Calculated properties

At the SevenNet-l3i5 (machine-learned potential) level, Pb₂ZrTiO₆ (Cm) (remark: without LO-TO splitting) shows a top optical phonon of 680 cm⁻¹. At the PBE+D3(BJ) level, InTe (C2/m) shows a volume of 31 Å³ per atom. When InTe (Fm-3m) is measured, the volume is 29.22 Å³/atom (diffraction). At the r2SCAN+rVV10 level, PtCrO₂ (R3̄m) (remark: not the ground state) shows a calculated band gap of 0.0 eV. According to DFT (PBEsol), WSb₂ (Pnnm) has an energy of formation of 0.4 eV per atom. At the r2SCAN meta-GGA level, tetragonal K2SnCl6 (P4/mnc) (+1.5% uniaxial strain along [001]) shows an energy relative to the unstrained cell of 0.199 meV/atom and a uniaxial stress, positive in tension of 0.232 GPa. According to SCAN, La2AuZn (P4/mmm) has a density of states within about 0.2 eV of the Fermi level of 0.721 states/eV per atom and a mean Fermi velocity of 4.052 10⁵ m/s. At the DFT (PBEsol) level, GaAl₂N₃ (P3m1) (+0.75% isotropic strain within the (101̄0) plane) shows a lattice constant c of 7.708 Å, a density of 4.212 g/cm³, a mean distance to the nearest neighbour of 1.908 Å, a shortest distance from N to its first shell of neighbours of 1.897 Å, a longest distance from N to its first shell of neighbours of 1.965 Å and a strain normal to the (10-10) plane of -0.466 %. According to HSEsol, macedonite (PbTiO₃) has a calculated smallest direct gap of 3.462 eV. At the DFT-LDA level, BiScO₃ (P3m1) shows a calculated band gap of 1.4 eV. According to DFT (PBE), In (Fm-3m) has an elastic constant C44 of 8.03 GPa and a Poisson's ratio (Hill average) of 0.458. As measured, In (I4/mmm) has a Poisson's ratio of 0.45 (cast). According to DFT (PBE), FeNi₃B₂ (Fmm2) (+1.5% isotropic strain within the (100) plane) has a density of states within about 0.2 eV of the Fermi level of 0.804 states/eV per atom, a spin polarisation near the Fermi level of -29.24 %, a largest spin moment on one atom of 2.009 μB, an energy relative to the unstrained cell of 4.718 meV/atom and a mean in-plane stress, positive in tension of 5.501 GPa. At the r2SCAN meta-GGA level, Cu15Al4 (P4/mmm) (-2% biaxial strain in the (001) plane) (remark: doubtful) shows an energy relative to the unstrained cell of 5.145 meV/atom. At the PET-MAD-S 1.6 (machine-learned potential) level, In₂GaSb₃ (I4̄m2) shows a shear modulus (Hill average) of 23.70 GPa, a Young's modulus (Hill average) of 60.26 GPa, an elastic constant C11 of 79.66 GPa, an elastic constant C12 of 17.94 GPa, an elastic constant C13 of 33.69 GPa and an elastic constant C33 of 65.54 GPa. At the DFT-LDA level, an isolated sheet of MoSSe shows a calculated smallest direct gap of 1.574 eV. At the MS2 level, CoNi₃Ge₄ (R3) shows a density of states within about 0.2 eV of the Fermi level of 0.528 states/eV per atom. At the DFT (PBE) level, FeNi₃ (Pm3̄m) (cell parameters taken from FePd₃) shows a density of states within about 0.2 eV of the Fermi level of 0.964 states/eV per atom, a mean Fermi velocity of 2.608 10⁵ m/s, a spin polarisation near the Fermi level of -62.84 % and a largest spin moment on one atom of 3.178 μB. As measured, unstrained FeNi3 (Cu3Au type, Pm-3m) has an ordered moment of 2.99 μB (for Fe, ordered state). According to PBE+D3(BJ), Bi₂Te₃ (R3̄m) (+0.75% isotropic strain within the (0001) plane) has an energy relative to the unstrained cell of 0.621 meV/atom and a mean in-plane stress, positive in tension of 0.437 GPa. At the SevenNet-0 (machine-learned potential) level, Mo₇W (Im3̄m) shows an energy of formation of 0.0 eV per atom. At the PET-OMat-S (machine-learned potential) level, FeNiO₂ (Fd3̄m) (remark: not the ground state) shows a transverse speed of sound in a polycrystal of 2.414 km/s and an elastic Debye temperature of 377.5 K. According to PBE+D3(BJ), CdZnSSe (P3m1) (+1.2% biaxial strain in the (0001) plane) has a volume of 24 Å³ per atom. According to PBE+U, WVO₄ (I4̄m2) (initial structure: F₂₂₂) has a density of states within about 0.2 eV of the Fermi level of 0.362 states/eV per atom, a spin polarisation near the Fermi level of 76.61 % and a largest spin moment on one atom of 2.112 μB. At the SevenNet-0 (machine-learned potential) level, Sc2Al3GaN6 (P4mm) shows an elastic constant C44 of 166.6 GPa. According to CHGNet 0.3.0 (machine-learned potential), tetragonal ZrO₂ has a lowest optical phonon at the zone centre (negative if imaginary) of -81.49 cm⁻¹. At the DFT (PBEsol) level, FeB-type TiSi (Pnma) (+3% biaxial strain in the (001) plane) shows a calculated band gap of 0.0 eV. In the lab, unstrained TiSi (Pnma) shows a band gap of 0 eV (metallic, no gap).